DFT results

Task: estimate the r2SCAN result for monoclinic Be$_3$Zn$_3$S$_2$Se$_4$ in Cm, #8.
Answer: density 4.422 g/cm³, mean distance to the nearest neighbour 2.248 Å, lattice constant a 13.94 Å, lattice constant b 3.739 Å, lattice constant c 9.043 Å and β of the conventional cell 106.0 °

Task: estimate the r2SCAN result for In3GaAs2Bi2 in Pmm2.
Answer: volume 31.7 Å³ per atom

Q: What does LDA give for tetragonal ordered Hf$_{0.5}$Zr$_{0.5}$Ge in P4/mmm, #123?
A: The density of states within about 0.2 eV of the Fermi level is 0.242 states/eV per atom, the mean Fermi velocity is 4.261 10⁵ m/s, the shear modulus (Hill average) is 53.80 GPa, the Young's modulus (Hill average) is 141.8 GPa, the elastic constant C11 is 201.1 GPa and the elastic constant C12 is 150.7 GPa.

Task: estimate the AM05+U result for 15R-zinc sulphide (+1.6% (0001) biaxial strain).
Answer: volume 19.3 Å³ per atom
Experiment gives unstrained ZnS (15-layer polytype, R3m) a volume of 19.85 Å³/atom (diffraction).